First-principles data

Within r2SCAN+D3(BJ), ZrSnPtS6 (P3m1) is found to have a lattice parameter a of 3.620 angstrom, a c-axis length of 16.95 angstrom, a D_calc of 5.158 g/cc, an avg. NN distance rNN of 2.505 angstrom, a shortest Pt–neighbor distance in the first coordination shell of 2.403 angstrom and a largest Pt–ligand distance in the first coordination shell of 2.404 angstrom.
Within DFT (r2SCAN), IrCo4 (R-3m) is found to have a lattice parameter a of 2.586 angstrom, a c-axis length of 30.76 angstrom, a D_calc of 11.97 g/cc and an avg. NN distance rNN of 2.499 angstrom.
the Sr-Ru-Ga compound Sr2RuGa (R3m) (at p = 3 GPa) was studied in DFT (r2SCAN), where its lattice parameter a equals 4.213 angstrom, its c-axis length equals 23.34 angstrom, its D_calc equals 4.805 g/cc, its avg. NN distance rNN equals 2.816 angstrom, its shortest Ru–neighbor distance in the first coordination shell equals 2.432 angstrom and its largest Ru–ligand distance in the first coordination shell equals 2.432 angstrom.
ordered Mg0.75Zn0.25O (C2/m) (at p = 4.5 GPa) was studied in DFT (r2SCAN), where its lattice parameter a equals 9.803 angstrom, its lattice constant b equals 2.959 angstrom, its c-axis length equals 5.121 angstrom, its D_calc equals 4.593 g/cc, its avg. NN distance rNN equals 2.082 angstrom and its shortest Mg–neighbor distance in the first coordination shell equals 2.073 angstrom.
Within DFT (r2SCAN), the indium rhodium fluoride InRhF6 (R-3) is found to have a lattice parameter a of 5.056 angstrom, a c-axis length of 14.16 angstrom, a D_calc of 5.271 g/cc and an avg. NN distance rNN of 1.992 angstrom.
Within HSE06+D3, ZrSe2Br2 (C2/m) (-2.4% biaxial strain in the (001) plane) is found to have a lattice parameter a of 6.624 angstrom, a lattice constant b of 12.13 angstrom, a c-axis length of 7.379 angstrom, a D_calc of 4.945 g/cc, an avg. NN distance rNN of 2.538 angstrom and a shortest Zr–neighbor distance in the first coordination shell of 2.691 angstrom.
the Ba-Cu-Zn compound Ba2CuZn (R3m) was studied in DFT (r2SCAN), where its lattice parameter a equals 4.528 angstrom, its c-axis length equals 25.58 angstrom, its D_calc equals 4.425 g/cc and its avg. NN distance rNN equals 2.993 angstrom.
CsHF (C2/m) (at p = 1.5 GPa) was studied in DFT (r2SCAN), where its lattice parameter a equals 5.749 angstrom, its lattice constant b equals 5.749 angstrom, its c-axis length equals 8.007 angstrom, its D_calc equals 4.093 g/cc, its avg. NN distance rNN equals 1.914 angstrom and its ΔV/V equals -12.20 %.
Ga6PAs3Sb2 (P3m1) was studied in DFT (r2SCAN), where its lattice parameter a equals 4.080 angstrom, its c-axis length equals 20.24 angstrom, its D_calc equals 5.222 g/cc and its avg. NN distance rNN equals 2.468 angstrom.
the zirconium nitride Zr2N (I4_1/amd) ((001)-plane biaxial strain: +1.5%) was studied in DFT (r2SCAN), where its lattice parameter a equals 4.590 angstrom, its c-axis length equals 9.524 angstrom, its D_calc equals 6.502 g/cc, its avg. NN distance rNN equals 2.223 angstrom, its shortest N–neighbor distance in the first coordination shell equals 2.223 angstrom and its largest N–ligand distance in the first coordination shell equals 2.301 angstrom.
Within DFT-PBEsol, WC-type NbN (P-6m2) is found to have a lattice parameter a of 2.935 angstrom, a c-axis length of 2.857 angstrom, a D_calc of 8.331 g/cc, an avg. NN distance rNN of 2.216 angstrom, a shortest Nb–neighbor distance in the first coordination shell of 2.216 angstrom and a largest Nb–ligand distance in the first coordination shell of 2.216 angstrom. In the lab, it shows a = 2.95, c = 2.772 Å (WC type, N-deficient, NbN0.80-NbN0.90). In the lab, NbN (phase not stated) shows a density of 8.4 g/cm³ (298 K).
Within DFT (r2SCAN), Sr2N2Cl (C2/c) (-3% biaxial strain in the (001) plane) is found to have a lattice parameter a of 14.21 angstrom, a lattice constant b of 3.981 angstrom, a c-axis length of 6.916 angstrom, a D_calc of 4.152 g/cc, an avg. NN distance rNN of 2.060 angstrom and a shortest N–neighbor distance in the first coordination shell of 1.310 angstrom.
Within r2SCAN+D3(BJ), TaS2H (R3m) is found to have a lattice parameter a of 3.324 angstrom, a c-axis length of 18.83 angstrom, a D_calc of 6.804 g/cc and an avg. NN distance rNN of 2.216 angstrom.
Mg3BN3 (P63/mmc) (+0.75% biaxial strain in the (0001) plane) was studied in hybrid DFT (HSE06), where its lattice parameter a equals 3.560 angstrom, its c-axis length equals 15.96 angstrom, its D_calc equals 2.384 g/cc, its avg. NN distance rNN equals 1.737 angstrom, its shortest N–neighbor distance in the first coordination shell equals 1.337 angstrom and its largest N–ligand distance in the first coordination shell equals 2.055 angstrom. As measured, Mg3BN3 (hexagonal, Mg3BN3(I), low-pressure phase, P63/mmc) has a density of 2.39 g/cm³. As measured, unstrained Mg3BN3 (P63/mmc) has a = 3.545, c = 16.035 Å (diffraction).
ordered Cd0.5Zn0.5S0.75Se0.25 (Cmm2) (+3.6% uniaxial strain parallel to [010]) was studied in DFT (r2SCAN), where its lattice parameter a equals 7.990 angstrom, its lattice constant b equals 8.323 angstrom, its c-axis length equals 5.624 angstrom, its D_calc equals 4.713 g/cc, its avg. NN distance rNN equals 2.427 angstrom and its shortest Zn–neighbor distance in the first coordination shell equals 2.366 angstrom.
the magnesium silicide Mg2Si (Fm-3m) (at p = 3 GPa) was studied in DFT (r2SCAN), where its lattice parameter a equals 6.231 angstrom, its D_calc equals 2.106 g/cc, its avg. NN distance rNN equals 2.698 angstrom, its shortest Si–neighbor distance in the first coordination shell equals 2.698 angstrom, its largest Si–ligand distance in the first coordination shell equals 2.698 angstrom and its ΔV/V equals -4.527 %. Measurements on Mg2Si (Fm-3m) at ambient pressure find a density of 1.94 g/cm³ (300 K). Measurements on Mg2Si (anti-fluorite, Fm-3m) at ambient pressure find a = 6.391 Å.
NOCl (P2_1/c) (at p = 2 GPa) was studied in rVV10, where its lattice parameter a equals 5.994 angstrom, its lattice constant b equals 5.519 angstrom, its c-axis length equals 7.645 angstrom, its D_calc equals 2.152 g/cc, its avg. NN distance rNN equals 1.535 angstrom and its shortest N–neighbor distance in the first coordination shell equals 1.122 angstrom.
Within DFT (r2SCAN), the V-Pd compound V8Pd (I4/mmm) (at p = 4.5 GPa) is found to have a lattice parameter a of 8.826 angstrom, a c-axis length of 3.026 angstrom, a D_calc of 7.241 g/cc, an avg. NN distance rNN of 2.530 angstrom, a shortest Pd–neighbor distance in the first coordination shell of 2.625 angstrom and a largest Pd–ligand distance in the first coordination shell of 3.026 angstrom.
the Ag-Cu-Al compound AgCu2Al2 (Cm) was studied in DFT (r2SCAN), where its lattice parameter a equals 8.961 angstrom, its lattice constant b equals 3.359 angstrom, its c-axis length equals 6.404 angstrom, its D_calc equals 6.924 g/cc, its avg. NN distance rNN equals 2.559 angstrom and its lattice angle β of the conventional cell equals 134.0 deg.
Within DFT (r2SCAN), monoclinic ZnWO4 (-2.4% uniaxial strain parallel to [001]) is found to have a lattice parameter a of 4.714 angstrom, a lattice constant b of 5.782 angstrom, a c-axis length of 4.795 angstrom, a D_calc of 7.961 g/cc, an avg. NN distance rNN of 1.863 angstrom and a shortest W–neighbor distance in the first coordination shell of 1.789 angstrom. In the lab, ZnWO4 (P2/c) shows a = 4.699, b = 5.729, c = 4.937 Å (single crystal, 293 K, single-crystal X-ray diffraction, on the paper's own axes). In the lab, unstrained ZnWO4 (sanmartinite, P2/c) shows a density of 7.872 g/cm³ (X-ray density).
BeZn3Se3Te (R3m) was studied in DFT (r2SCAN), where its lattice parameter a equals 4.006 angstrom, its c-axis length equals 39.40 angstrom, its D_calc equals 5.183 g/cc and its avg. NN distance rNN equals 2.431 angstrom.
Within HSE06+D3, TeP2O6F2 (P-3) ((0001)-plane biaxial strain: -0.5%) is found to have a lattice parameter a of 5.187 angstrom, a c-axis length of 6.850 angstrom, a D_calc of 3.366 g/cc, an avg. NN distance rNN of 1.574 angstrom, a shortest Te–neighbor distance in the first coordination shell of 2.135 angstrom and a largest Te–ligand distance in the first coordination shell of 2.135 angstrom.
Within DFT (r2SCAN), CdHg2S3 (Cmc21) is found to have a lattice parameter a of 12.54 angstrom, a lattice constant b of 7.244 angstrom, a c-axis length of 6.822 angstrom, a D_calc of 6.534 g/cc, an avg. NN distance rNN of 2.550 angstrom and an average nearest-neighbor distance around S (CN = 4) of 2.560 angstrom.
Within r2SCAN+D3(BJ), Ge3Ga3Sb3SeS2 (P31m) is found to have a lattice parameter a of 6.763 angstrom, a c-axis length of 7.969 angstrom, a D_calc of 4.922 g/cc, an avg. NN distance rNN of 2.465 angstrom, a shortest Sb–neighbor distance in the first coordination shell of 2.593 angstrom and a largest Sb–ligand distance in the first coordination shell of 2.596 angstrom.
K2Te (Fm-3m) was studied in hybrid DFT (HSE06), where its lattice parameter a equals 8.197 angstrom, its D_calc equals 2.482 g/cc, its avg. NN distance rNN equals 3.549 angstrom, its shortest K–neighbor distance in the first coordination shell equals 3.549 angstrom and its largest K–ligand distance in the first coordination shell equals 3.549 angstrom. Experimentally, K2Te (Fm-3m) has a = 8.15 Å (fluorite, X-ray diffraction) and a density of 2.52 g/cm³ (fluorite, pycnometric).
Hf2W2N3 (Imm2) was studied in DFT (r2SCAN), where its lattice parameter a equals 4.370 angstrom, its lattice constant b equals 4.409 angstrom, its c-axis length equals 8.689 angstrom, its D_calc equals 15.21 g/cc and its avg. NN distance rNN equals 2.170 angstrom.
Ta2V3 (Fmmm) (at 8 GPa) was studied in DFT (r2SCAN), where its lattice parameter a equals 3.135 angstrom, its lattice constant b equals 4.488 angstrom, its c-axis length equals 20.87 angstrom, its D_calc equals 11.64 g/cc, its avg. NN distance rNN equals 2.521 angstrom and its shortest Ta–neighbor distance in the first coordination shell equals 2.664 angstrom.
In3AlAs4 (R3m) was studied in DFT (r2SCAN), where its lattice parameter a equals 4.241 angstrom, its c-axis length equals 41.62 angstrom, its D_calc equals 5.156 g/cc and its avg. NN distance rNN equals 2.568 angstrom.
SeOCl2 (P2_1/m) was studied in r2SCAN+D3(BJ) (remark: doubtful), where its lattice parameter a equals 4.234 angstrom.
Within r2SCAN+D3(BJ), N (Immm) (remark: doubtful: two programs disagree under rev-vdW-DF2) is found to have a lattice parameter a of 3.499 angstrom and a c-axis length of 4.797 angstrom.
Within hybrid DFT (HSE06), the lutetium tantalum selenide LuTaSe4 (P2/c) is found to have a lattice parameter a of 6.470 angstrom, a lattice constant b of 6.942 angstrom, a c-axis length of 6.725 angstrom, a D_calc of 7.592 g/cc, an avg. NN distance rNN of 2.560 angstrom and a lattice angle β of the conventional cell of 103.3 deg.
Sc3AsS2 (C2/m) was studied in DFT (r2SCAN), where its lattice parameter a equals 6.498 angstrom, its lattice constant b equals 3.753 angstrom, its c-axis length equals 9.162 angstrom, its D_calc equals 4.071 g/cc, its avg. NN distance rNN equals 2.642 angstrom and its average nearest-neighbor distance around As (CN = 6) equals 2.677 angstrom.